Ga₃Na₃SiSe₈ (P1̄, No. 2) by r2SCAN+rVV10 → E_f -0.91 eV atom⁻¹
PbO₂ (R3̄m, No. 166) by r2SCAN → E_f -0.85 eV atom⁻¹; vs observed: PbO2 (P42/mnm): formation enthalpy -274 kJ/mol (298 K, Kubaschewski thermochemical tables)
Ti₁₅Zn₁₇N₃₂ (P1, No. 1) by r2SCAN → E_f -0.95 eV atom⁻¹
CoAl3O6 (Pc) by r2SCAN → E_f -2.79 eV atom⁻¹
Al₅Cu₂PtNi₂ (P4/mmm, No. 123) by r2SCAN → E_f -0.56 eV atom⁻¹
Sc2TaS6 (C2/m) by r2SCAN+D4 → E_f -1.54 eV atom⁻¹
InGaN2 (Pna21) by r2SCAN → E_f -0.36 eV atom⁻¹
BiGaSe3 (Ama2) by vdW-DF3-opt2 → E_f -0.43 eV atom⁻¹
AlWC₂ (P6₃/mmc, No. 194) by r2SCAN → E_f 0.09 eV atom⁻¹
Y3Si4 (Cmcm) by r2SCAN → E_f -0.76 eV atom⁻¹
Ga₃InSe₅ (P1, No. 1) by r2SCAN+rVV10 → E_f -0.65 eV atom⁻¹
hexagonal WC by r2SCAN → E_f -0.18 eV atom⁻¹; vs observed: formation enthalpy -37.7 kJ/mol (298 K)
V₂OF₈ (Cc, No. 9) by r2SCAN+U+rVV10 → E_f -2.73 eV atom⁻¹
Cu₂IrLa₄Si₃HCl (P3m1, No. 156) by PBEsol → E_f -0.91 eV atom⁻¹
Bi₅La₃O₈I₈ (P4mm, No. 99) by r2SCAN+rVV10 → E_f -1.84 eV atom⁻¹
AlBiTeO₆ (P3̄1c, No. 163) by HSEsol → E_f -1.77 eV atom⁻¹
Sr2TiGeO6 (P4/mmm) by r2SCAN → E_f -2.97 eV atom⁻¹
Ni3CrMoO8(SO4) (P-1) by r2SCAN+D4 → E_f -1.66 eV atom⁻¹
Ga₇Ag₆O₁₄ (R3̄, No. 148) by r2SCAN → E_f -1.42 eV atom⁻¹
ordered Cd₀.₂₅Zn₀.₇₅InGeN₃ (P1, No. 1) by r2SCAN → E_f -0.19 eV atom⁻¹
Al₂Cu₃Sc (Cmmm, No. 65) by r2SCAN → E_f -0.38 eV atom⁻¹
Ti₂In₂O₇ (C2/m, No. 12) by r2SCAN → E_f -2.62 eV atom⁻¹
Nb₂Sn₂O₇ (P2/c, No. 13) by r2SCAN → E_f -2.34 eV atom⁻¹
SrTe₂O₇ (P2₁2₁2₁, No. 19) by r2SCANh → E_f -1.49 eV atom⁻¹
ordered CuTe₀.₅S₁.₅ (Cc, No. 9) by r2SCAN+rVV10 → E_f -0.14 eV atom⁻¹
AgBiS2 (P-3m1) by r2SCAN+rVV10 → E_f -0.27 eV atom⁻¹; vs observed: AgBiS2 (phase not stated): formation enthalpy -118.6 kJ/mol (298 K, EMF)
AgSbO3 (C2/m) by SCAN → E_f -1.03 eV atom⁻¹
Ca2Si3O8 (P21/c) by HSE06 → E_f -3.04 eV atom⁻¹
Ir2Si (Fm-3m) by r2SCAN → E_f -0.54 eV atom⁻¹
Ti₂LiCO₂ (Cmc2₁, No. 36), spin-paired calculation by r2SCAN → E_f -2.25 eV atom⁻¹
Y2Ir (Pnnm) by r2SCAN → E_f -0.68 eV atom⁻¹
AcRuGe (P4/nmm) by r2SCAN → E_f -0.66 eV atom⁻¹